Calculated properties

At the PET-OMat-S (machine-learned potential) level, Al₂InGaSb₄ (aluminum indium gallium antimonide) [P4̄2m, #111] shows a volume per atom of 31.7 A^3/atom.

At the DFT (PBE) level, Pt₂CuAl intermetallic [P4/mmm, #123] shows a lattice parameter a of 3.997 Å and a length of lattice vector c of 3.533 Å.

At the DFT (PBEsol) level, the neutral Si vacancy (VSi) (site 2 of 4) in GeSi₄C [P3m1, #156] (calculated in a cell of 24 atoms) shows a N(E) within ~0.4 eV of E_F of 0.215 states/eV per atom.

According to DFT (PBE), a (1 0 0)-oriented orthorhombic tungsten phosphide surface (14.2 Å thick) has a work function of 4.95 eV.

At the PBE+D3(BJ) level, a 2D slab of tantalum nickel selenide [Cmcm, #63] (2-layer-thick film) shows a work function of 4.93 eV.

According to r²SCAN+rVV10, MoReSe₄ (molybdenum rhenium selenide) [C2/m, #12] has a N(E) within ~0.4 eV of E_F of 0.394 states/eV per atom.

According to MACE-MPA-0 (machine-learned potential), ordered Si₀.₇₅Ge₀.₂₅O₂ [P4̄m2, #115] has a volume per atom of 18.2 A^3/atom.

At the DFT (PBEsol) level, a (1 1 0)-oriented ordered Ge₀.₇₅Si₀.₂₅ surface [C2/m, #12] (H-passivated thin film, t = 7.6 Å) shows a CBM depth below vacuum of 3.25 eV.

At the DFT (PBEsol) level, a Sb dopant on a Se site (SbSe) (site 1 of 5) in TeSe₅ [P1, #1] (doped with 20% antimony) shows a theoretical E_gap (HOMO-LUMO) of 0.000 eV.

At the DFT (PBE) level, AlBN₂ [Pmc2₁, #26] shows a theoretical lowest direct bandgap of 4.721 eV.

At the DFT (PBE) level, Zn₂Cd₃S₂Se₃ [Cm, #8] shows a hole effective mass (harmonic mean over directions) of 0.233 m_0.

According to DFT (PBE), a (1 0 1)-oriented CuAl2-type chromium diantimonide surface (8.6 Å thick) has a surface energy of 0.60 J/m2.

At the r²SCAN+D3(BJ) level, a sheet of MnS2 [P-1] (1 layer) shows a formation energy of -0.49 eV/atom.

At the DFT (PBE) level, the (100) surface of Ti2IrNiGe2 [Pmn21] (7.7 Å film) shows a work function of 4.42 eV.

According to DFT (PBEsol), the (0 1 0) surface plane of Pt₂AgCu₃ intermetallic [Amm2, #38] (3.7 Å thick) (remark: doubtful) has a N(E) within ~0.2 eV of E_F of 0.598 states/eV per atom.

According to PBE+D3(BJ), neutral Se on the Pt site (SePt) in 1T-platinum diselenide [P3̄m1, #164] (-2% biaxial strain in the (0001) plane, 27-atom supercell) has a N(E) within ~0.4 eV of E_F of 0.304 states/eV per atom.

According to DFT (PBE), the (110) surface of InBi [F-43m] (4.8 Å film) has a theoretical energy band gap of 0.73 eV.

According to MACE-MPA-0 (machine-learned potential), the (112̄0) surface plane of kotulskite (palladium monotelluride) [P6₃/mmc, #194] (6.3 Å thick) has a surface energy of 0.45 J/m2.

At the DFT (PBEsol) level, a (0 1 0)-oriented InAl₃P₂Sb₂ surface [Cm, #8] (8.4 Å thick) shows a CBM depth below vacuum of 3.99 eV.

According to PBEsol+D3, a Cl dopant on a S site (ClS) in cadmium thiogallate (CdGa₂S₄) (1/20 substitution) has a theoretical largest eigenvalue gap in the neighborhood of the Fermi level of 2.091 eV and a theoretical E_gap (HOMO-LUMO) of 0.000 eV. In experiments on undoped CdGa2S4 (I-4), the band gap is 3.44 eV.

At the RPBE level, Cs3KNa4Se4 [P-43m] (remark: doubtful: it includes the strain energy of another functional's geometry) shows a formation energy of -0.89 eV/atom.

According to SevenNet-0 (machine-learned potential), NaAgPdH₄ (sodium silver palladium hydride) [I4̄m2, #119] has a θ_D from elastic constants of 279.4 K.

At the PBE+D4 level, Al₄BAs₄Sb [Cm, #8] shows a bulk modulus K of 75 GPa.

According to DFT (PBEsol), GaIn₂AlPAs₃ [Pm, #6] has a volume per atom of 24.7 A^3/atom.